Formula & Space group & System & Theory & Remark & WF [eV] & measured \\
\hline
(010)-oriented MgPt₂Si₂ surface & C2/m & 10.3 Å film & r2SCAN+SOC & - & 4.42 & - \\
(11-20)-oriented LaNiGa surface & P6₃/mmc & 8.5 Å film & r2SCAN meta-GGA & - & 3.58 & - \\
(100)-oriented Ra₂AuO₃ surface & Immm & 7.7 Å film & r2SCAN meta-GGA & - & 1.98 & - \\
(010)-oriented Pd₄Ag surface & Immm & 7.8 Å film & HISS & - & 5.02 & - \\
(001)-oriented Sc₂NO surface & C2/c & 8.9 Å film & WC & - & 1.26 & - \\
(010)-oriented orthorhombic IrSi surface & - & 9.7 Å film & DFT (PBEsol) & - & 4.92 & IrSi (Pnma): work function = 5.08 eV (photoemission in UHV) \\
(11-20)-oriented ScS surface & P6₃/mmc & 7.2 Å film & DFT (PBEsol) & - & 3.13 & - \\
(110)-oriented γ-FeSi₂ surface & - & 5.7 Å film & DFT-LDA & - & 4.87 & FeSi2 (Cmce): work function = 4.7 eV (film, ultraviolet photoelectron spectroscopy) \\
(010)-oriented NiCo₂Se₄ surface & C2/m & 7.1 Å film & DFT-LDA & - & 5.23 & - \\
TiMoSe₄ & - & free-standing 2D crystal & DFT-LDA & - & 5.90 & - \\
TaPd₂ & - & film with its surfaces parallel to the (001) planes, about 12 Å thick, with Ni for the outermost Pd & DFT (PBEsol) & - & 5.23 & - \\
(110)-oriented SrY₃In₂ surface & Pmc2₁ & 4.7 Å film & r2SCAN meta-GGA & - & 3.21 & - \\
LaScSe2 & - & (11-20) film, about 12 Å thick (on the ordered crystal's own axes) & r2SCAN meta-GGA & - & 2.54 & - \\
(001)-oriented SrMgGe₃ surface & Cmcm & 6.1 Å film & r2SCAN meta-GGA & - & 4.00 & - \\
Lu₂BiO₂ & - & film with its surfaces parallel to the (101) planes, about 7 Å thick (on the ordered crystal's own axes) & DFT (PBEsol) & doubtful & 2.90 & - \\
(001)-oriented Pt₆Cu₅Sb surface & Immm & 5.9 Å film & HSE06 hybrid DFT & doubtful & 5.01 & - \\
TiRu₃Al₂ & - & film with its surfaces parallel to the (010) planes, about 13 Å thick ({110} on the underlying cubic axes), with Ge for the outermost Al & HSE06 hybrid DFT & doubtful & 4.61 & - \\
(010)-oriented LaCo₂Zn₅ surface & Immm & 3.6 Å film & HSE12s & - & 3.63 & - \\
(110)-oriented Mg₃PtAu₂ surface & P4/mmm & 9.0 Å film & DFT (PBEsol) & - & 4.13 & - \\
IrGe & Pnma & (100) surface, 8.3 Å film & DFT-LDA & - & 5.07 & - \\
(110)-oriented fluorite-type PtSn₂ surface & - & 6.8 Å film & vdW-DF3-opt1 & - & 4.59 & - \\
(11-20)-oriented BaPdAs surface & P-6m2 & 6.5 Å film & rev-vdW-DF2 & - & 3.28 & - \\
BaRhGe3 & I4mm & (100) surface, 9.0 Å film & r2SCAN meta-GGA & - & 3.49 & - \\
(11-20)-oriented MgTi₅ surface & P-6m2 & 4.4 Å film & HSE06 hybrid DFT & - & 3.22 & - \\